Computed values

[r2SCAN+rVV10] cesium antimony bromide (Cs3Sb2Br9) (P-3m1, trigonal): shear modulus = 8.5 GPa, Young's modulus = 21.6 GPa, Poisson ratio = 0.27, density = 4.41 g/cm³, hydrostatic bulk modulus = 15.7 GPa, universal anisotropy index = 0.08; vs observed: bulk modulus 13.1 GPa (trigonal layered halide perovskite, powder, high-pressure synchrotron XRD)
[r²SCAN] Y-Ni-Zn compound YNi2Zn4 (P4_2/mnm, tetragonal): shear modulus = 38.5 GPa, Young's modulus = 104 GPa, Poisson ratio = 0.35, density = 7.43 g/cm³, hydrostatic bulk modulus = 113 GPa, universal anisotropy index = 0.49
[r2SCAN+rVV10] cesium tetraphenylborate (C24H20BCs) (I-42m, tetragonal): shear modulus = 4.1 GPa, Young's modulus = 10.6 GPa, Poisson ratio = 0.30, density = 1.49 g/cm³, hydrostatic bulk modulus = 8.8 GPa, universal anisotropy index = 2.1
[r2SCAN+U+rVV10] Rb3Mo2Cl9 (rubidium molybdenum chloride) (P6_3/mmc, hexagonal): shear modulus = 7.3 GPa, Young's modulus = 19.2 GPa, Poisson ratio = 0.32, density = 3.34 g/cm³, hydrostatic bulk modulus = 17.7 GPa, universal anisotropy index = 2.1
[r²SCAN] Ca-Ir compound Ca2Ir (I4/mcm, tetragonal): shear modulus = 26.9 GPa, Young's modulus = 69.6 GPa, Poisson ratio = 0.29, density = 5.99 g/cm³, hydrostatic bulk modulus = 55.9 GPa, universal anisotropy index = 0.44
[r²SCAN] Hf-Ni compound HfNi5 (F-43m, cubic): shear modulus = 101 GPa, Young's modulus = 260 GPa, Poisson ratio = 0.29, density = 10.8 g/cm³, hydrostatic bulk modulus = 205 GPa, universal anisotropy index = 0.06
[r²SCAN] Y2Cu4AlSi3 (yttrium copper aluminum silicide) (P-4m2, tetragonal): shear modulus = 68.2 GPa, Young's modulus = 172 GPa, Poisson ratio = 0.26, density = 5.70 g/cm³, hydrostatic bulk modulus = 120 GPa, universal anisotropy index = 0.59
[r²SCAN] Ca2Ir4ZnGe3 (P-4m2): shear modulus = 47.2 GPa, Young's modulus = 128 GPa, Poisson ratio = 0.36, density = 10.5 g/cm³, hydrostatic bulk modulus = 147 GPa, universal anisotropy index = 0.20